TiW3 in C2/m, (100) surface, 8.9 Å film / DFT-r2SCAN / work function 4.84 eV
Mo-Ni compound MoNi₃ in Pmmn / DFT-r2SCAN / density of states within about 0.2 eV of the Fermi level 0.760 states/eV per atom
Ti3SnO8 in P3m1 / DFT-PBEsol / density 2.130 g/cm³ / mean distance to the nearest neighbour 1.808 Å / lattice constant a 5.992 Å / lattice constant c 9.785 Å / mean distance from Ti to its 4 nearest neighbours 1.806 Å / mean distance from Sn to its 4 nearest neighbours 1.923 Å
WMo₂ReS₈ (tungsten molybdenum rhenium sulfide) in Pmm2, Bi dopant on a Mo site (Bi_Mo) (site 1 of 2), 1 in 4 / DFT (LDA) / density of states within about 0.4 eV of the Fermi level 0.138 states/eV per atom
GeSi3C3Sn in R3m, (11-20) surface, 5.0 Å film / DFT-PBEsol / mean distance to the nearest neighbour 1.926 Å / distance between the film's outermost nuclei 4.856 Å / shortest distance between two atoms 1.656 Å
LiBeP (lithium beryllium phosphide) in P4/nmm, (100) face, 7.2 Å film / HSE06@PBE / calculated smallest direct gap 2.580 eV
Au4Cu in R-3m, (10-11) surface, 7.6 Å film / DFT-PBEsol / density of states within about 0.2 eV of the Fermi level 0.306 states/eV per atom
NbMo3S7Se in P3m1 / PBE+D3(BJ) / lattice constant a 3.201 Å / lattice constant c 24.16 Å
delta′-Ti₂N, (001) face, 8.8 Å film / DFT-PBEsol / work function 3.62 eV
Ru-Rh compound Ru₅Rh in Pmm2 / optB88-vdW / density of states within about 0.4 eV of the Fermi level 0.936 states/eV per atom
Ga₆P₃Sb₂As in C2, (100) face, 6.1 Å film / PBE+D3(BJ) / ionization potential 5.04 eV
PbZnO₂ (lead zinc oxide) in P4mm, 2D sheet, 3 layers / r2SCAN+rVV10 (remark: doubtful) / electron affinity 3.50 eV
Cd₄S₂SeTe in Pm / mBJ / mean electron effective mass 0.21 electron masses
zinc-blende GaSb, neutral Ga-on-Sb antisite defect (Ga_Sb), 32-atom cell / DFT-PBEsol / mean outward shift of the defect site's first shell of neighbours -0.177 Å / largest shift of a host atom 0.177 Å
GaB2As3 in Cmc21, (110) surface, 10.7 Å film / DFT-PBEsol / ionization potential 4.85 eV
W-Mo compound W₃Mo₂ in Fmmm, (010) face, 4.5 Å film / DFT-PBEsol / surface energy 3.23 J/m²
MgZn₂Te₃ (magnesium zinc telluride) in P3m1, (112̄0) face, 6.5 Å film / HSE06@PBE / ionization potential 5.87 eV
B20 CoGe in P2₁3 / DFT-PBEsol / lattice constant a 4.566 Å [experiment: a = 4.637 Å (cubic B20 (FeSi type), powder, earlier published value)]
Al₃In₂Sb₂As₃ in Cm / DFT-r2SCAN / lattice constant a 7.390 Å / lattice constant b 4.267 Å / lattice constant c 17.65 Å
WO2Cl2 in Pmc21, sheet, 1 layer / rev-vdW-DF2 / electron affinity 6.24 eV
CuSnO₂ (copper tin oxide) in P4mm, 2D sheet, 1 layer / SevenNet-0 (machine-learned potential) (remark: doubtful: it includes the strain energy of another functional's geometry) / formation energy -0.89 eV per atom
NaBiS₂ (sodium bismuth sulfide) in R3̄m, (112̄0) face, 4.0 Å film / DFT-PBEsol / electron affinity 2.58 eV
Ru-Fe-Ni compound RuFe₂Ni in P4/mmm / DFT-PBE (remark: without LO-TO splitting) / highest zone-center phonon frequency 240 cm⁻¹
TiPtSe2Te2 in Pm / DFT (LDA) / density of states within about 0.2 eV of the Fermi level 0.249 states/eV per atom
CuAlHf₂O₆ (copper aluminum hafnium oxide) in R3 / BLYP / mean electron effective mass 0.51 electron masses
La₂FeAlO₆ (lanthanum iron aluminum oxide) in R3̄ / DFT (LDA) / largest spin moment on one atom 4.086 μB
Sc₅InN₆ (scandium indium nitride) in P3̄m1, neutral Sc vacancy (V_Sc) (site 1 of 3), 36-atom cell / TPSS (remark: doubtful: the moment doesn't fit the electron count, so bands are partly filled on this k-mesh) / net spin moment of the cell 1.625 μB / largest spin moment on one atom 0.160 μB
Ta3B2Al in C2/m / DFT (LDA) / density of states within about 0.4 eV of the Fermi level 0.302 states/eV per atom
SrCu₂Sb₂ (strontium copper antimonide) in P4/nmm, (100) face, 11.3 Å film / DFT-r2SCAN / surface energy 0.63 J/m²
L10 FePt in P4/mmm, Au substituting for Pt, under +1.6% of biaxial strain in the (001) plane, 25% Au / revPBE / density of states within about 0.4 eV of the Fermi level 0.776 states/eV per atom / spin polarisation near the Fermi level -58.44 % / net spin moment of the cell 13.29 μB / largest spin moment on one atom 2.975 μB
Ti-Ta-Al compound TiTaAl₄ in Amm2, (010) face, 7.7 Å film / DFT-PBE / work function 4.34 eV
rock-salt PbTe in Fm-3m, (001) surface, 12.9 Å film / DFT-PBEsol / ionization potential 4.61 eV [experiment: PbTe (Fm-3m): ionisation energy 5 eV (photoemission threshold)]